{"formula": "kotulskite (PdTe)", "sg": "P63/mmc", "xc": "SevenNet-0 (machine-learned potential)", "shear modulus (Hill average) [GPa]": 6.53, "Young's modulus (Hill average) [GPa]": 19.17, "elastic constant C11 [GPa]": 100.4, "elastic constant C12 [GPa]": 93.72, "elastic constant C13 [GPa]": 92.50, "elastic constant C33 [GPa]": 116.4}
{"formula": "L12 scandium trialuminide", "sg": "Pm-3m", "xc": "GGA-PBEsol", "density of states within about 0.2 eV of the Fermi level [states/eV per atom]": 0.316, "mean Fermi velocity [10⁵ m/s]": 7.516, "Drude plasma energy (mean over directions) [eV]": 5.751, "resistivity times mean free path, ρλ (mean over directions) [10⁻¹⁶ Ω m²]": 13.13}
{"formula": "B1 lanthanum antimonide", "case": "under biaxial strain of -1% in the (001) plane", "xc": "GGA-PBEsol", "remark": "doubtful", "resistivity from phonons at 300 K (in the basal plane) [μΩ cm]": 33.91, "resistivity from phonons at 300 K (along c) [μΩ cm]": 37.01, "electron-phonon coupling constant λ": 0.082, "electrons' mean free path at 300 K [nm]": 27.70}
{"formula": "magnesium silicide (Mg2Si)", "sg": "Fm-3m", "xc": "SCAN", "volume [Å³/atom]": 21.1, "observed": "volume 21.34 Å³/atom (diffraction)"}
{"formula": "fluorite-type PtGa2", "sg": "Fm-3m", "case": "-3% biaxial strain in the (110) plane, other dimensions held", "xc": "GGA-PBEsol", "electron-phonon coupling constant λ": 0.732, "electrons' mean free path at 300 K [nm]": 7.406}
{"formula": "half-Heusler YNiSb", "case": "+3% axial strain in the [001] direction", "xc": "GGA-PBEsol", "energy relative to the unstrained cell [meV/atom]": 9.915, "uniaxial stress, positive in tension [GPa]": 5.088}
{"formula": "cubic scandium nitride", "xc": "GGA-PBE", "bulk modulus [GPa]": 200, "observed": "bulk modulus 221 GPa (powder, synchrotron XRD in a diamond anvil cell to 53.9 GPa)"}
{"formula": "SiSn", "sg": "R-3m", "xc": "GGA-PBEsol", "volume [Å³/atom]": 26.7}
{"formula": "zinc-blende ZnS", "case": "at 12 GPa", "xc": "PBEsol+D3", "volume [Å³/atom]": 17.1, "observed": "ZnS (F-43m) at ambient pressure: volume 20.51 Å³/atom (diffraction)"}
{"formula": "RbO3Cl", "sg": "R3m", "xc": "B3LYP", "computed band gap [eV]": 7.21}
{"formula": "low quartz (silica)", "case": "under biaxial strain of +1% in the (0001) plane", "xc": "non-SCC DFTB (tight binding)", "volume [Å³/atom]": 12.5, "observed": "unstrained SiO2 (P3221): volume 12.55 Å³/atom (diffraction)"}
{"formula": "2H-silicon carbide", "case": "at 20 GPa", "xc": "GGA-PBEsol", "elastic constant C33 [GPa]": 649.9, "elastic constant C44 [GPa]": 154.5, "Poisson's ratio (Hill average)": 0.231, "longitudinal speed of sound in a polycrystal [km/s]": 12.65, "transverse speed of sound in a polycrystal [km/s]": 7.484, "elastic Debye temperature [K]": 1163, "observed": "SiC (3C, F-43m) at ambient pressure: Debye temperature 1200 K (quoted as acoustic-phonon Debye temperature, approximate); SiC (phase not stated) at ambient pressure: Poisson's ratio 0.19 (ceramic, sintered), longitudinal speed of sound 11.7 km/s (ceramic, armour-grade tile, density 3.155 g/cm3, ultrasonic), transverse speed of sound 7.27 km/s"}